{"compound": "periclase (MgO)", "method": "TASK", "theoretical widest band gap in the vicinity of the Fermi level [eV]": 7.530, "theoretical occupied-unoccupied gap [eV]": 7.530, "experiment": "band gap 8.0 eV (NaCl type)"}
{"compound": "I", "space_group": "P2/c", "system": "neutral I interstitial (Iᵢ), 32-atom cell", "method": "HSE06+D3(BJ)", "remark": "doubtful", "total magnetization of the cell [Bohr magnetons]": 1}
{"compound": "WMnBa₂O₆", "space_group": "I4/mmm", "method": "HSE", "remark": "not the ground state", "theoretical occupied-unoccupied gap [eV]": 1.904, "maximum local spin moment [Bohr magnetons]": 4.351, "experiment": "WMnBa2O6 (cubic double perovskite, Fm-3m): ordered moment 4.5 μB (for Mn, 2 K, neutron powder diffraction)"}
{"compound": "CuCsF₃", "space_group": "I4/mcm", "method": "PET-MAD-S 1.6 (machine-learned potential)", "remark": "without LO-TO splitting", "highest Γ-point phonon frequency [cm-1]": 535}